Calculations on Li₂MgO₂ in I4₁/acd, #142 (without spin polarization) with r2SCAN+U yield a volume of 9.9 Å³/atom.

Calculations on ScMnSi in P6̄2m, #189 with r²SCAN yield a volume of 16.5 Å³/atom.

Calculations on Ba2TaO5 in P21 with r²SCAN yield a volume of 16.0 Å³/atom.

With r²SCAN, we obtain for MnFe₃Al₈ in P4/mmm, #123 a volume of 12.8 Å³/atom.

With r2SCAN+rVV10, we obtain for Mg2VSe4F in C2/m a volume of 19.1 Å³/atom.

Calculations on BiNi2TiO6 in P1 with r2SCAN+U+rVV10 yield a volume of 11.6 Å³/atom.

Calculations on low-cristobalite AlPO4 in C2221 with r²SCAN yield a volume of 14.7 Å³/atom. In the lab, AlPO4 (P3121) shows a volume of 12.89 Å³/atom (diffraction).

Calculations on ilmenite-type TiSnO3 in R-3 with r2SCAN+rVV10 yield a volume of 15.2 Å³/atom.

Calculations on InBS3 in Cc with r2SCAN+rVV10 yield a volume of 19.4 Å³/atom.

Calculations on Sr₃As₄O₁₂Br₂ in P3̄, #147 with r2SCAN+rVV10 yield a volume of 16.1 Å³/atom.

With r²SCAN, we obtain for Mn₆GaSiC₂ in Fm3̄m, #225 a volume of 12.2 Å³/atom.

With r²SCAN, we obtain for HfIrSi in Pnma, #62 a volume of 15.7 Å³/atom.

With r2SCAN+rVV10, we obtain for Zn₆TeSe₄O₅(TeO₃) in P2₁, #4 a volume of 17.8 Å³/atom.

Calculations on LiLa₂In₃ in P6/mmm, #191 with r²SCAN yield a volume of 27.9 Å³/atom.

Calculations on HfNb₅C₄ in C2/m, #12 with r²SCAN yield a volume of 13.4 Å³/atom.

Calculations on ordered Hg₀.₅Cd₀.₅Te in R3̄m, #166 with r2SCAN+rVV10 yield a volume of 27.7 Å³/atom.